Within DFT-HSE06, ScIn2GaN4 [P3m1] (-2.4% biaxial strain in the (0001) plane) is found to have a calculated energy band gap of 1.8 eV.

Within DFT-PBEsol, GaAlN2 [R3m, No. 160] (-1.5% uniaxial strain along [11-20]) is found to have a calculated energy band gap of 2.6 eV.

Cs4Au6S5 [P31m] (+3% biaxial strain in the (0001) plane) was studied in DFT-PBEsol, where its calculated energy band gap equals 2.2 eV.

In experiments on GaAs (cubic, F-43m), the band gap is 1.42 eV (direct). WZ GaAs was studied in PBE+D3(BJ), where its calculated energy band gap equals 0.4 eV.

Experiment gives PbSnO3 (Fd-3m) a band gap of 2.8 eV (powder, UV-vis diffuse reflectance). PbSnO3 [Amm2] was studied in DFT-r2SCAN, where its calculated energy band gap equals 1.9 eV.

InScN2 [P3m1, No. 156] (at 12 GPa) was studied in GW (G₀W₀@PBE), where its calculated energy band gap equals 1.2 eV.

Experiment gives unstrained Na3Sb (α, P63/mmc) a band gap of 1.1 eV. hexagonal Na3Sb (+0.75% biaxial strain in the (0001) plane) was studied in DFT-HSE06, where its calculated energy band gap equals 1.0 eV.

When Mo0.25W0.75S2 (alloy, P63/mmc) is measured, the optical gap is 1.9 eV (1 layer, reflectance contrast at room temperature). W3MoS8 [P-6m2, No. 187] was studied in WC, where its calculated energy band gap equals 0.8 eV.

NaAlSiO4 [P63] was studied in HSE06@PBE, where its calculated energy band gap equals 5.8 eV.

Ge2As2Te5 [P3m1, No. 156] (P3m1 order with 29% unlike pairs) was studied in vdW-DF, where its calculated energy band gap equals 0.0 eV.

Within DFT (LDA), NaLiBr2 [P4/mmm, No. 123] (on the lattice of NaLiCl2) is found to have a calculated energy band gap of 5.3 eV.

In4Te2SeS [Cm] (-2.25% biaxial strain in the (100) plane, other dimensions held) was studied in HSE06@PBE, where its calculated energy band gap equals 0.7 eV.

Measurements on GaP (P63mc) find a band gap of 2.19 eV (nanostructure, film, 10 K, photoluminescence excitation). Within DFT-PBE, wurtzite GaP [P63mc] (+3% biaxial strain in the (0001) plane) is found to have a calculated energy band gap of 0.8 eV.

pyrite-type CdSe2 [Pa-3] (-1% biaxial strain in the (001) plane) was studied in HSE06@PBE, where its calculated energy band gap equals 1.4 eV.

Experimentally, ZnS (P63mc) has a band gap of 3.91 eV (2H, 2 K, gap at Gamma). wurtzite ZnS was studied in PBE0@PBE, where its calculated energy band gap equals 4.2 eV.

Within DFT-r2SCAN, Mn3Ni3Sn2 [Pm, No. 6] (+2.4% uniaxial strain along [100], other dimensions held) is found to have a calculated energy band gap of 0.0 eV.

As measured, Mg0.5Zn0.5O (alloy) has a band gap of 4.5 eV (film). Within HSE06@PBE, MgZnO2 [Pmn21, No. 31] (+3% uniaxial strain along [010]) is found to have a calculated energy band gap of 3.4 eV.

SrAl2SnO6 [R32, No. 155] was studied in HSE06@PBE, where its calculated energy band gap equals 2.2 eV.

Hf3Zr2N5 [C2/m] (-2% uniaxial strain along [100]) was studied in DFT-PBE, where its calculated energy band gap equals 0.0 eV.

BaSrSnZrO6 [Pmmm, No. 47] was studied in HSE06@PBE, where its calculated energy band gap equals 5.4 eV.

Nb3SnS6Se2 [Pm, No. 6] was studied in r²SCAN+rVV10, where its calculated energy band gap equals 0.0 eV.

MgI2 [R-3m, No. 166] was studied in r²SCAN+rVV10, where its calculated energy band gap equals 3.8 eV.

Bi2Sb2S3Te3 [R3m, No. 160] (+3% biaxial strain in the (001) plane) was studied in DFT-HSE06 (remark: doubtful: the step to a band edge, which was taken from another method's bands, may not hold here), where its calculated energy band gap equals 0.4 eV.

Within HSEsol, BiSbTe3 [R3m, No. 160] is found to have a calculated energy band gap of 0.3 eV.